DFT results

W2GeP in P4mm
functional: HSEsol
elastic stiffness c13: 153.4 GPa
elastic stiffness c33: 440.3 GPa
elastic stiffness c44: 187.1 GPa
Poisson's ratio from the Hill-averaged bulk and shear moduli: 0.213
longitudinal sound velocity v_l (polycrystalline): 6.010 km/s
speed of sound (shear waves, polycrystal): 3.628 km/s

CsPS2 in R-3m, No. 166
functional: HSE06
theoretical direct gap E_g,dir: 2.075 eV

Ti4CuAl3 in P4/mmm, No. 123
functional: HSE12s
theoretical VBM–CBM gap: 0.00 eV

Mg4Cd2Te5Se in P1
functional: r²SCAN
electron effective mass m*: 0.18 m0

ordered ZnS0.25Se0.25Te0.5 in I-42m, No. 121
functional: HSE06
E_f: -0.73 eV per atom

NaMgSb in P4/nmm, No. 129
functional: LDA
V/N: 25.8 Å^3/atom
observed: volume = 27.57 Å³/atom (diffraction)

Pb2Sn2Se2TeS in Pmm2
functional: SCAN
V/N: 29.3 Å^3/atom

ordered AgInSe0.5S0.5Te in C2, No. 5
functional: MS-PBEl
V/N: 30.3 Å^3/atom

ordered MgNi2As1.5P0.5 in Amm2, No. 38
functional: PBEsol+DMFT
theoretical VBM–CBM gap: 0.00 eV

CsRb2MgI5 in Immm
functional: PBE0
theoretical direct gap E_g,dir: 4.651 eV

hR24-WB3
functional: optB88-vdW
V/N: 9.3 Å^3/atom

MgWO4 in Cmcm, No. 63
functional: HSE06
theoretical direct gap E_g,dir: 6.217 eV
observed: MgWO4 (P2/c): band gap = 4.95 eV (77 K, excitation threshold of thermally stimulated luminescence)

cinnabar-type HgO
functional: rev-vdW-DF2
remark: doubtful
V/N: 16.6 Å^3/atom
observed: HgO (Imm2): volume = 16.13 Å³/atom (diffraction)

BeZn3S4 in I-42m, No. 121
functional: PBEsol
elastic stiffness c13: 65.87 GPa
elastic stiffness c33: 116.8 GPa
elastic stiffness c44: 54.78 GPa
Poisson's ratio from the Hill-averaged bulk and shear moduli: 0.290
longitudinal sound velocity v_l (polycrystalline): 5.946 km/s
speed of sound (shear waves, polycrystal): 3.235 km/s

WTiZrSnS8 in P-1, No. 2
functional: r²SCAN
E_f: -1.06 eV per atom

SnGe5Se5Te in P3m1, at 1 GPa
functional: PBEsol
softest optical mode frequency at q = 0 (negative if unstable): 38.24 cm-1